First-principles data

formula & space group & system & theory & result & measured \\
\hline
2H-molybdenum diselenide & - & substitutional tungsten on the molybdenum site, 1 out of 8 & r2SCAN+D3(BJ) & a-axis length 3.302 Å; lattice parameter c 13.01 Å; mean dopant–neighbour distance over the 6 closest atoms 2.526 Å; change in cell volume per atom 0.066 % & - \\
monoclinic Hf$_2$ZrSe$_6$ & C2/m & - & PBE+D3(BJ) & a-axis length 13.74 Å; unit-cell parameter b 3.726 Å; lattice parameter c 8.844 Å; D$_{calc}$ 7.013 g cm⁻³; mean nearest-neighbour (NN) spacing 2.667 Å; β angle of the conventional unit cell 105.3 degrees & - \\
NiSi & Pmmn & - & DFT (PBEsol) & a-axis length 2.972 Å; unit-cell parameter b 3.259 Å; lattice parameter c 4.690 Å; D$_{calc}$ 6.345 g cm⁻³; mean nearest-neighbour (NN) spacing 2.340 Å; smallest interatomic separation 2.340 Å & a = 3.027 Å (powder XRD, on the paper's own axes); NiSi (Pnma): density 5.927 g/cm³ (X-ray) \\
orthorhombic TaSbO$_5$ & Amm2 & substitutional tungsten on the antimony site, 1 out of 4 & DFT (PBE) & a-axis length 3.883 Å; unit-cell parameter b 3.901 Å; lattice parameter c 13.18 Å; mean dopant–neighbour distance over the 6 closest atoms 1.956 Å; change in cell volume per atom 0.843 % & - \\
trigonal Ge$_2$SbAuTe$_5$ & P3m1 & substitutional lead on the antimony site, 1 out of 4 & rev-vdW-DF2 & a-axis length 4.232 Å; lattice parameter c 16.11 Å; mean dopant–neighbour distance over the 6 closest atoms 3.188 Å; change in cell volume per atom 0.590 % & - \\
monoclinic ordered Ge$_{0.75}$Si$_{0.25}$ & C2/m & - & DFT (r2SCAN) & a-axis length 13.15 Å; unit-cell parameter b 3.970 Å; lattice parameter c 6.864 Å & - \\
Ni2SiO4 & Fd-3m & - & DFT (PBE) & a-axis length 8.123 Å & a = 8.043 Å (γ (spinel), 296 K, X-ray diffraction) \\
rhombohedral CdPtF$_6$ & R$\bar{3}$ & substitutional tin on the platinum site, 1 out of 4 & DFT (PBE) & a-axis length 5.355 Å; lattice parameter c 14.70 Å; mean dopant–neighbour distance over the 6 closest atoms 1.992 Å; change in cell volume per atom 2.232 % & - \\
trigonal ordered W$_{0.5}$Mo$_{0.5}$S$_{1.5}$Te$_{0.5}$ & P3m1 & - & PBE+D3(BJ) & a-axis length 3.235 Å; lattice parameter c 24.85 Å & - \\
trigonal Mg$_2$ZnO$_3$ & P$\bar{3}$m1 & substitutional indium on the magnesium site (site 3 of 3), 1 out of 16 & DFT (r2SCAN) & a-axis length 3.019 Å; lattice parameter c 14.76 Å; mean dopant–neighbour distance over the 6 closest atoms 2.188 Å; change in cell volume per atom 2.913 % & - \\
orthorhombic ScNbB$_2$ & Pmn2$_1$ & - & DFT (PBE) & a-axis length 3.163 Å; unit-cell parameter b 6.477 Å; lattice parameter c 4.775 Å; D$_{calc}$ 5.414 g cm⁻³; mean nearest-neighbour (NN) spacing 2.146 Å; smallest interatomic separation 1.850 Å & - \\
orthorhombic InGa$_2$P$_3$ & Imm2 & substitutional silicon on the phosphorus site (next to 2 Ga and 2 In), (001) biaxial strain ε$_∥$ = -1% (ordered-cell indexing), 6.67% Si & DFT (PBEsol) & a-axis length 3.897 Å; unit-cell parameter b 11.71 Å; lattice parameter c 5.680 Å; mean dopant–neighbour distance over the 4 closest atoms 2.440 Å; change in cell volume per atom 0.570 % & - \\
tetragonal MgLa$_6$Al & P4/mmm & substitutional gold on the magnesium site, 1 out of 4 & DFT (PBEsol) & a-axis length 4.913 Å; lattice parameter c 9.918 Å; mean dopant–neighbour distance over the 12 closest atoms 3.454 Å; change in cell volume per atom -1.383 % & - \\
rutile-type iridium dioxide & - & substitutional phosphorus on the oxygen site, 1 out of 16 & DFT (PBE) & a-axis length 4.609 Å; lattice parameter c 3.226 Å; mean dopant–neighbour distance over the 3 closest atoms 2.129 Å; change in cell volume per atom 4.167 % & - \\
orthorhombic tin monoselenide & Pnma & - & rev-vdW-DF2 & a-axis length 11.69 Å; unit-cell parameter b 4.198 Å; lattice parameter c 4.463 Å; D$_{calc}$ 5.996 g cm⁻³; mean nearest-neighbour (NN) spacing 2.780 Å; average interlayer distance d 5.845 Å & a = 11.515, b = 4.159, c = 4.451 Å (on the paper's own axes), density 6.18 g/cm³ (orthorhombic) \\
orthorhombic HfSi$_4$C$_5$ & Imm2 & - & DFT (PBE) & a-axis length 3.171 Å; unit-cell parameter b 16.25 Å; lattice parameter c 4.461 Å; D$_{calc}$ 5.071 g cm⁻³; mean nearest-neighbour (NN) spacing 1.918 Å; average distance from Hf to its 4 nearest neighbors 2.147 Å & - \\
aluminium trichloride & - & ultrathin sheet & DFT (PBE) & a-axis length 6.030 Å; distance between the outermost atomic planes 2.678 Å & - \\
MnTe & P-3m1 & - & DFT (PBEsol) & a-axis length 3.988 Å; lattice parameter c 6.236 Å & - \\
trigonal ordered Cd$_{0.5}$Zn$_{0.5}$O & P3m1 & - & DFT (PBEsol) & a-axis length 3.373 Å; lattice parameter c 5.630 Å & - \\
tetragonal ZnGa$_2$O$_4$ (zinc gallate) & I4$_1$/amd & substitutional manganese on the zinc site, 1 out of 4 & DFT (PBEsol) & a-axis length 5.922 Å; lattice parameter c 8.375 Å; mean dopant–neighbour distance over the 4 closest atoms 2.009 Å; change in cell volume per atom 0.825 % & - \\
rhombohedral GeSb$_2$Te$_4$ (GST124) & R$\bar{3}$m & - & DFT (r2SCAN) & a-axis length 4.302 Å; lattice parameter c 39.12 Å & a = 4.24, c = 41.125 Å (stable, layered) \\
ZrTaC2 & P4/mmm & - & DFT (PBEsol) & a-axis length 3.218 Å; lattice parameter c 4.538 Å; D$_{calc}$ 10.47 g cm⁻³; mean nearest-neighbour (NN) spacing 2.269 Å; smallest interatomic separation 2.269 Å & - \\
orthorhombic MoReS$_4$ & Pmmn & - & PBE+D3(BJ) & a-axis length 3.115 Å; unit-cell parameter b 12.04 Å; lattice parameter c 5.447 Å; D$_{calc}$ 6.668 g cm⁻³; mean nearest-neighbour (NN) spacing 2.386 Å; average interlayer distance d 6.022 Å & - \\
monoclinic OsRuAl$_4$ & C2/m & - & DFT (PBEsol) & a-axis length 8.925 Å; unit-cell parameter b 3.141 Å; lattice parameter c 6.277 Å & - \\
hexagonal TaSiC$_2$ & P6$_3$mc & substitutional indium on the silicon site, 1 out of 8 & DFT (PBEsol) & a-axis length 3.237 Å; lattice parameter c 11.02 Å; mean dopant–neighbour distance over the 4 closest atoms 2.172 Å; change in cell volume per atom 2.692 % & - \\
hexagonal AuCuSn$_2$ & P$\bar{6}$m2 & - & DFT (PBEsol) & a-axis length 4.228 Å; lattice parameter c 10.53 Å & - \\
Pb$_3$SiC$_2$ & - & substitutional boron on the carbon site (4-fold site) in a sheet, 1 out of 8 & DFT (PBEsol) & a-axis length 3.333 Å; distance between the outermost atomic planes 9.415 Å; mean dopant–neighbour distance over the 4 closest atoms 2.356 Å; change in the in-plane area per atom -1.236 % & - \\
MgSiN2 & R3m & - & DFT (PBEsol) & a-axis length 3.075 Å; lattice parameter c 15.90 Å & - \\
cubic lithium bismuthide & - & substitutional indium on the lithium site (next to 4 Bi and 4 Li), dopant: In, 8.33% & DFT (PBEsol) & a-axis length 6.862 Å; mean dopant–neighbour distance over the 8 closest atoms 3.069 Å; change in cell volume per atom 8.645 % & - \\
orthorhombic Sb2Se3 & Pnma & - & r2SCAN+D3(BJ) & a-axis length 12.01 Å; unit-cell parameter b 3.986 Å; lattice parameter c 11.53 Å & a = 11.741, b = 3.962, c = 11.585 Å (orthorhombic, 40 K, Pnma setting, powder XRD, on the paper's own axes) \\
trigonal PbSn$_2$SSe$_2$ & P3m1 & - & DFT (r2SCAN) & a-axis length 4.246 Å; lattice parameter c 10.40 Å & - \\
vacancy-ordered double perovskite rubidium hexabromostannate & - & - & DFT (r2SCAN) & a-axis length 10.75 Å; D$_{calc}$ 4.110 g cm⁻³; mean nearest-neighbour (NN) spacing 2.884 Å; smallest interatomic separation 2.622 Å & a = 10.6 Å (J1_1 (K2PtCl6 type), diffraction) \\